Calculations on the (010) facet of Cd4SeTe3 in Cm (4.6 Å thick film) with GGA-PBE yield a conduction band minimum below the vacuum level of 3.5 eV.
With optB88-vdW, we obtain for Ga2Al2PN3 in Fmm2 (remark: doubtful: it includes the strain energy of another functional's geometry) a ΔE_mix vs. P-4m2 GaAlP2 and P-4m2 GaAlN2 of 176.1 meV/atom.
Calculations on the (100) facet of Ti2IrNiGe2 in Pmn21 (3.9 Å thick film) with GGA-PBE yield an electronic DOS in a window of about ±0.2 eV centered on the Fermi energy of 0.921 states/eV per atom.
With HSE06@PBE, we obtain for a two-dimensional crystal of alpha-germanium selenide in Pnma (1 ML) a valence band maximum below the vacuum level of 4.7 eV. Experimentally, GeSe (orthorhombic (GeS-type, Pnma)) has an ionisation energy of 5.47 eV (photoemission).